DFT results

According to vdW-DF-C09, HgZn2O3 (space group R3) has a formation energy of -1.2 eV/atom.
According to rSCAN, PbSn₄GeSe₆ (space group C2/m) (remark: doubtful: it includes the strain energy of another functional's geometry) has a formation energy of -0.4 eV/atom.
At the DFT-PBEsol level, β-MnNi shows a formation energy of 0.0 eV/atom.
According to DFT-PBEsol, Ga₄NP₂As (space group R3m) has a formation energy of -0.2 eV/atom.
At the DFT-PBE level, V₂TiHfO₈ (space group Pm) (remark: doubtful: it includes the strain energy of another functional's geometry) shows a formation energy of -2.7 eV/atom.
According to optB88-vdW, AlInN₂ (space group P3m1) has a formation energy of -0.9 eV/atom.
When YOCl (P4/nmm) is measured, the formation enthalpy is -1005 kJ/mol (powder, 298 K, solution calorimetry in 4 N HCl). According to SevenNet-0 (machine-learned potential), tetragonal YOCl (space group P4/nmm) has a formation energy of -3.1 eV/atom.
According to WC, HfZr2TiSi8 (space group Amm2) (remark: doubtful: it includes the strain energy of another functional's geometry) has a formation energy of -0.7 eV/atom.
According to LAK, Al₂NiRh (space group P4/mmm) (remark: doubtful: it includes the strain energy of another functional's geometry) has a formation energy of -0.8 eV/atom.
At the DFT-PBEsol level, Cu₂Co (space group P-3m1) shows a formation energy of 0.1 eV/atom.
According to r²SCAN+D3(BJ)-ATM, Al₂BiLaO₆ (space group R32) has a formation energy of -3.0 eV/atom.
At the DFT (LDA) level, WReSe2Te2 (space group P3m1) (remark: doubtful: it includes the strain energy of another functional's geometry) shows a formation energy of -0.1 eV/atom.